Computed values

Formula & Space group & System & Method & Remark & Result & lab value \\
\hline
MnP2O7 & P63/m & spins ferromagnetic & PBE+U & - & maximum local spin moment 3.038 Bohr magnetons & - \\
NaMnO$_{2}$ & P-1, No. 2 & -3% biaxial strain in the (001) plane, other dimensions held & GGA-PBEsol & - & maximum local spin moment 3.414 Bohr magnetons; E$_{strained}$ − E$_{unstrained}$ 18.98 meV atom⁻¹; half-trace of the in-plane stress tensor (compression negative) -9.650 GPa & unstrained NaMnO2 (P-1): ordered moment 2.92 μB (for Mn, neutron powder diffraction) \\
VTaO$_{4}$ & Cmc2$_{1}$, No. 36 & at 10 GPa & WC & - & maximum local spin moment 1.820 Bohr magnetons & - \\
Ba$_{2}$FeTaO$_{6}$ & Fm-3m, No. 225 & - & TPSS & - & maximum local spin moment 1.604 Bohr magnetons & - \\
ScBiFe$_{2}$O$_{6}$ & R3, No. 146 & spins alternating (0001) planes & LAK & - & maximum local spin moment 4.027 Bohr magnetons & - \\
HFeSe$_{2}$ & Pnnm, No. 58 & +2% biaxial strain in the (001) plane, other dimensions held & GGA-PBE & - & maximum local spin moment 1.000 Bohr magnetons; E$_{strained}$ − E$_{unstrained}$ 7.372 meV atom⁻¹; half-trace of the in-plane stress tensor (compression negative) 3.559 GPa & - \\
CsTlMnO$_{2}$ & C2/m, No. 12 & - & r²SCAN & - & maximum local spin moment 4.320 Bohr magnetons & - \\
HfCo$_{4}$As$_{2}$ & Pmn2$_{1}$, No. 31 & - & GGA-PBE & - & maximum local spin moment 0.880 Bohr magnetons & - \\
3C-BaRuO$_{3}$ & - & at 2 GPa & HSEsol & - & maximum local spin moment 1.092 Bohr magnetons & - \\
Co2Ag2AlAs & P3m1 & - & DFT-LDA & doubtful & maximum local spin moment 0.000 Bohr magnetons & - \\
Cr$_{2}$Pt$_{3}$P$_{2}$ & C2/c, No. 15 & - & GGA-PBE & - & maximum local spin moment 2.500 Bohr magnetons & - \\
LaNi$_{2}$B & P6$_{2}$22, No. 180 & - & GGA-PBE & - & maximum local spin moment 0.000 Bohr magnetons & - \\